Within PW91, LuBa2Cu3O6 [P4/mmm, tetragonal] (+0.8% uniaxial strain parallel to [001]) is found to have a volume of 15 Å³ per atom. Experiment gives unstrained LuBa2Cu3O6 (P4/mmm) a volume of 14.55 Å³/atom (diffraction).
Within MACE-MPA-0 (machine-learned potential), ordered CuS0.5Se0.5 [P-6m2, hexagonal] is found to have a formation energy of -0.1 eV per atom.
In3GaSe4 [P3m1] (-0.5% biaxial strain in the (0001) plane) was studied in rev-vdW-DF2, where its energy relative to the unstrained cell equals 0.369 meV/atom and its mean in-plane stress, positive in tension equals -0.384 GPa.
BaCdBiF [P4/nmm] (-2% uniaxial strain along [001]) was studied in DFT-r2SCAN, where its calculated band gap equals 0.4 eV.
Within BLYP, Rb [Im-3m] is found to have a density of states within about 0.2 eV of the Fermi level of 0.802 states/eV per atom and a mean Fermi velocity of 7.810 10⁵ m/s.
ordered Sn0.25Ge0.375Si0.375 [R3m, rhombohedral] was studied in SCAN, where its volume equals 25 Å³ per atom.
Within DFT-PBE, Ge3Si3N8 [R3] (-3.6% biaxial strain in the (0001) plane) is found to have a calculated smallest direct gap of 3.236 eV.
Rh3AgB4 [Pmm2] (+1% uniaxial strain along [001]) was studied in DFT-PBE, where its volume equals 11 Å³ per atom.
Within DFT-PBE, Y2NbTe2S [P-3m1, trigonal] is found to have a density of states within about 0.2 eV of the Fermi level of 0.766 states/eV per atom.
Within DFT-PBE, ordered Sn0.5Si0.5HfO4 [P2, monoclinic] is found to have a calculated smallest direct gap of 3.696 eV.
Within DFT-r2SCAN, a sheet of BiSbSe3 is found to have an electron affinity of 4.9 eV.
Within DFT-PBEsol, ordered Sb0.5P1.5Ga [I-4m2, tetragonal] is found to have a density of states within about 0.2 eV of the Fermi level of 0.432 states/eV per atom.
ordered Cd0.25Zn0.75Se0.25Te0.75 [P3m1, trigonal] (at 3 gigapascals) was studied in DFT-PBEsol, where its change in volume equals -5.266 %.
ordered Li2Sn0.5Si0.5P2 [Amm2, orthorhombic] (at 6 gigapascals) was studied in DFT-PBEsol, where its longest distance from Li to its first shell of neighbours equals 2.510 Å and its change in volume equals -10.45 %.
TeSe5 [P1, triclinic] was studied in revPBE+D3(BJ), where its calculated band gap equals 0.3 eV.
TiVO4 [Pc, monoclinic] (shear strain of +2.25% between the [001] and [010] directions) was studied in DFT-PBEsol, where its density of states within about 0.4 eV of the Fermi level equals 0.378 states/eV per atom, its spin polarisation near the Fermi level equals 82.19 %, its largest spin moment on one atom equals 0.972 μB, its energy relative to the unstrained cell equals 2.523 meV/atom and its shear stress equals 3.601 GPa.